When wurtzite aluminium nitride [P63mc] (uniaxially strained by -3% along [11-20]) is calculated with SevenNet-l3i5 (machine-learned potential), the volume per atom is 10.5 Å^3/atom. As measured, unstrained AlN (P63mc) has a volume of 10.43 Å³/atom (diffraction).
We ran PET-OMAD-S+D3(BJ) (machine-learned potential) on BiSbSe2Te [R3m] (remark: without LO-TO splitting) and found that its highest-frequency Γ mode without LO–TO splitting is 183 cm-1. Measurements on BiSbSe2Te (R3m) find a highest zone-centre phonon of 186.6 cm⁻¹ (5 K, polarised Raman scattering).
When baddeleyite-type titania ((010)-plane biaxial strain: -0.5%) is calculated with DFT-PBEsol, the longest Ti–neighbour distance in the first coordination sphere is 2.163 Å and the (010) out-of-plane strain is 0.363 %.
When InGa2AlSe6 [R3] (-2% uniaxial strain along [0001]) is calculated with PET-MAD-S 1.6 (machine-learned potential), the elastic strain energy is 2.737 meV atom⁻¹ and the uniaxial normal stress (compression negative) is -1.925 GPa.
We ran vdW-DF2 on PbZnSSe [P3m1] (uniaxially strained by +0.75% along [1-100]) (remark: doubtful: the gap is so narrow that the bands may be inverted) and found that its directional harmonic mean hole mass ⟨1/mh*⟩⁻¹ is 0.312 m_0.
When rock-salt TaC [Fm-3m] (-2.4% biaxial strain in the (001) plane) is calculated with DFT-PBE, the density of states N(E) averaged over approximately EF ± 0.2 eV is 0.308 states/eV per atom, the Fermi velocity averaged over the Fermi surface is 9.707 10⁵ m/s and the average in-plane normal stress (+ tensile, − compressive) is -21.83 GPa.
We ran DFT-PBEsol on Sn3SeTe2 [P-3m1] (ε_biax = +2.4% in the (0001) plane, all other strains zero) and found that its lowest optical phonon frequency at Γ (imaginary shown as negative) is -40.77 cm-1.
We ran DFT (LDA) on MnO2 (manganese(IV) oxide) [P42nm] (at 8 GPa) and found that its maximum spin magnetic moment on a single atom is 2.597 Bohr magnetons. In the lab, MnO2 (rutile, P42/mnm) at ambient pressure shows an ordered moment of 2.34 μB (for Mn, neutron scattering).
When YAlO3 (yttrium monoaluminate) [R32] is calculated with AM05 (remark: doubtful), the directional harmonic mean hole mass ⟨1/mh*⟩⁻¹ is 1.679 m_0.
We ran DFT (LDA) on Sc2Ge2Te5 [P-3m1] and found that its effective mass of electrons is 0.44 m_0.
We ran DFT-PBEsol on ordered Hf0.5Ti0.5NbSi2 [Pmmm] (at 10 GPa) and found that its a is 3.545 Å, its lattice constant b is 4.407 Å, its c-axis length is 7.484 Å, its ρ is 7.449 g/cc, its average distance from each atom to its closest neighbor is 2.557 Å and its mean bond length between the Nb site and its 12 nearest neighbours is 2.766 Å.
When TaNb2C3 [Immm] (-1.2% biaxial strain in the (100) plane) is calculated with DFT-PBE, the volume per atom is 11.1 Å^3/atom.
We ran DFT (LDA) on zinc-blende ZnO and found that its calculated minimum direct band gap is 0.708 eV. In the lab, ZnO (F-43m) shows a band gap of 3.27 eV (zinc blende).
We ran DFT (r2SCAN) on La2TiN2S2 [P-6m2] (lattice fixed to that of La2ZrN2S2) and found that its calculated E_gap is 0.23 eV.
We ran DFT (LDA) on a two-dimensional crystal of Ca2CuO2Br2 (under an in-plane biaxial strain of +2.4%) and found that its vacuum work function is 5.70 eV.
When MnFeAs [P-62m] ((10-10)-plane biaxial strain: -3%) is calculated with DFT-PBE, the c-axis length is 3.242 Å, the ρ is 8.091 g/cc, the average distance from each atom to its closest neighbor is 2.388 Å, the shortest As nearest-neighbour distance is 2.309 Å, the longest As–neighbour distance in the first coordination sphere is 2.576 Å and the (10-10) out-of-plane strain is 2.974 %. As measured, unstrained MnFeAs (P-62m) has a = 6.263, c = 3.544 Å (diffraction).